Computed values

crystal	symmetry	system	method	mean atomic volume [Å3/atom]	experiment
cubic Ca2SnPbO6	Fm-3m	-	MACE-MPA-0+D3(BJ) (machine-learned potential)	14.2	-
L21 Co2FeIn	-	-	revPBE	13.6	volume = 11.67 Å³/atom (diffraction)
hexagonal NaLiTe2	P63/mmc	-	DFT (LDA)	26.2	-
monoclinic ZnC2Se2	Pc	8 GPa	DFT (LDA)	13.5	-